At the PBEsol level, Ge2SeTe (space group #8) shows a volume of 24.0 Å³ per atom.

At the LDA level, a sheet of PtSnS2Se2 (+1% uniaxial strain in its plane, at right angles to a shortest lattice vector) (remark: doubtful) shows an electron affinity of 4.83 eV.

At the PBE+D3(BJ) level, ZrPCl (space group #156) (-0.8% biaxial strain in the (0001) plane) shows a static dielectric constant of 21.6.

According to r2SCAN, NbTiGe2Si2 (space group #5) (-1.6% biaxial strain in the (100) plane) has a density of states within about 0.2 eV of the Fermi level of 0.264 states/eV per atom.

According to r2SCAN, SnPbSeTe (space group #156) (on the lattice of PbHgSeTe) (remark: doubtful) has a density of states within about 0.2 eV of the Fermi level of 0.073 states/eV per atom.

At the PBE level, Al2GaP2Sb (space group #156) shows a lowest optical phonon at the zone centre (negative if imaginary) of 59.73 cm⁻¹.

At the r2SCAN level, Nb2S5 (space group #55) shows a formation energy of -0.81 eV per atom.

According to PET-MAD-S 1.6 (machine-learned potential), Sn2Ru (space group #140) (at 10 GPa) has a volume of 18.1 Å³ per atom. Experiment gives Sn2Ru (I4/mcm) at ambient pressure a volume of 19.37 Å³/atom (diffraction).

According to PBEsol, rutile (TiO2) (remark: doubtful) has a static dielectric constant of 445.6. Experimentally, TiO2 (P42/mnm) has a static permittivity of 114 (rutile, powder state).

According to PBE, Sn2Ge7Si (space group #160) has a bulk modulus of 54 GPa.

According to PET-OMat-S (machine-learned potential), CuIn (space group #221) has an elastic constant C11 of 53.92 GPa, an elastic constant C12 of 74.48 GPa and an elastic constant C44 of -0.52 GPa.

At the revPBE level, Zr3MoC4 (space group C2/m) (+3% uniaxial strain along [001]) shows a calculated band gap of 0.00 eV.

According to PET-OMat-S (machine-learned potential), Ni3Pt3Si2 (space group #47) has a shear modulus (Hill average) of 83.50 GPa and a Young's modulus (Hill average) of 222.4 GPa.

At the PBE level, BiFe2AlO6 (space group R3) (+1.2% shear strain between [1-100] and [0001]) shows a magnetic moment of 0.00 μB per atom.

At the r2SCAN level, NiPb3P4 (space group I-42m) shows a density of states within about 0.2 eV of the Fermi level of 0.219 states/eV per atom.

At the PBE level, Ni3Ag3Sn2 (space group Pm) (+2.4% biaxial strain in the (001) plane) shows a longest distance from Ni to its first shell of neighbours of 3.115 Å and a strain normal to the (001) plane of -2.459 %.